Calculated properties

GGA-PBEsol gives TiVZn6 (P4/mmm, tetragonal) a density of states within about 0.2 eV of the Fermi level of 0.671 states/eV per atom.
GGA-PBEsol predicts that TiTaC2 (Pmmn) (+0.8% uniaxial strain along [100]) has a density of states within about 0.2 eV of the Fermi level of 0.298 states/eV per atom, an energy relative to the unstrained cell of 1.116 meV/atom and a uniaxial stress, positive in tension of 4.197 GPa.
PBE+rVV10L predicts that CoSe (P63/mmc) (+1.5% uniaxial strain along [0001]) has a density of states within about 0.2 eV of the Fermi level of 0.931 states/eV per atom.
GGA-PBE gives AgBSi (P63/mmc, hexagonal) a density of states within about 0.2 eV of the Fermi level of 0.146 states/eV per atom.
GGA-PBE gives TiTa (I41/amd) a density of states within about 0.2 eV of the Fermi level of 1.713 states/eV per atom.
GGA-PBE gives V2TaWC4 (C2/m) a density of states within about 0.2 eV of the Fermi level of 0.438 states/eV per atom.
GGA-PBEsol predicts that Hf4WC5 (R-3m) has a density of states within about 0.2 eV of the Fermi level of 0.201 states/eV per atom.
GGA-PBE predicts that Zr2VPd3Si3 (Amm2, orthorhombic) has a density of states within about 0.2 eV of the Fermi level of 0.480 states/eV per atom and a largest spin moment on one atom of 0.997 μB.
LDA gives fluorite-type lanthanum dihydride (Fm-3m, cubic) a density of states within about 0.2 eV of the Fermi level of 0.317 states/eV per atom, a mean Fermi velocity of 5.078 10⁵ m/s, a shear modulus (Hill average) of 32.37 GPa, a Young's modulus (Hill average) of 84.09 GPa, an elastic constant C11 of 94.05 GPa and an elastic constant C12 of 57.58 GPa.
LDA gives Ta4C5 (I4/m) (+2% biaxial strain in the (001) plane, other dimensions held) a density of states within about 0.2 eV of the Fermi level of 0.367 states/eV per atom.
SCAN predicts that GeGa2Te4 (I-4m2, tetragonal) has a density of states within about 0.2 eV of the Fermi level of 0.503 states/eV per atom.
GGA-PBE predicts that Co3PtSi4 (R3, rhombohedral) (-1% uniaxial strain along [0001]) has a density of states within about 0.2 eV of the Fermi level of 0.441 states/eV per atom, an energy relative to the unstrained cell of 0.944 meV/atom and a uniaxial stress, positive in tension of -2.532 GPa.
PBE+D3(BJ) gives SnPtSe4 (P2/m, monoclinic) (remark: doubtful) a density of states within about 0.2 eV of the Fermi level of 0.085 states/eV per atom.
r²SCAN gives aluminum arsenide (P63/mmc, hexagonal) (at 2 GPa) a density of states within about 0.2 eV of the Fermi level of 0.183 states/eV per atom and a mean Fermi velocity of 6.023 10⁵ m/s.
GGA-PBE predicts that PdNi3 (Cmmm) (-3.6% biaxial strain in the (100) plane, other dimensions held) has a density of states within about 0.2 eV of the Fermi level of 1.480 states/eV per atom, a spin polarisation near the Fermi level of -75.74 % and a largest spin moment on one atom of 0.736 μB.
vdW-DF-C09 gives rhodium a density of states within about 0.2 eV of the Fermi level of 1.288 states/eV per atom, a mean Fermi velocity of 6.145 10⁵ m/s, a shear modulus (Hill average) of 169.5 GPa, a Young's modulus (Hill average) of 426.2 GPa, an elastic constant C11 of 459.0 GPa and an elastic constant C12 of 209.2 GPa. Measurements on it find a shear modulus of 153 GPa, a Young's modulus of 373 GPa (mechanical resonance at room temperature), a C11 of 413 GPa (fcc, 300 K) and a C12 of 193.5 GPa (single crystal, 300 K).